Calculated properties

crystal & space group & system & measured & theory & calculated minimum direct band gap [eV] \\
\hline
ordered CsLiTe$_{0.75}$S$_{0.25}$ & I4mm, No. 107 & - & - & HSE06 & 3.105 \\
ScMoN3 & Ama2 & +3% biaxial strain in the (100) plane & - & DD-RSH-CAM & 2.482 \\
ordered BeHgS$_{0.5}$Te$_{1.5}$ & Pmm2, No. 25 & - & - & HSE12s & 0.974 \\
digallium pentatelluride & I4/m, No. 87 & uniaxial strain ∥ [001]: +2.4% & Ga2Te5 (I4/m): smallest direct gap = 1.36 eV (film, optical absorption corrected for scattering) & DD-r²SCANH+SOC & 1.599 \\
AcLi$_2$NaP$_2$ & P$\bar{3}$m1, No. 164 & -4.5% biaxial (0001) strain at constant perpendicular cell length & - & HISS+SOC & 1.799 \\
ScKS$_2$ & P$\bar{3}$m1, No. 164 & - & - & LC-ωPBE & 8.402 \\
K3H2F & Immm & at 4.5 GPa & - & DD-PBE0 & 7.325 \\
BaSiP$_2$O$_8$ & C2/m, No. 12 & external pressure of 3 GPa & - & GW (G0W0 from HSE06) & 8.886 \\